| Formula | Symmetry | System | Theory | Volume [Å³/atom] | measured |
|---|---|---|---|---|---|
| CaF2 | Fm-3m | -0.5% biaxial strain in the (001) plane | DFT-PBE | 13.9 | unstrained CaF2 (Fm-3m): volume = 13.58 Å³/atom (diffraction) |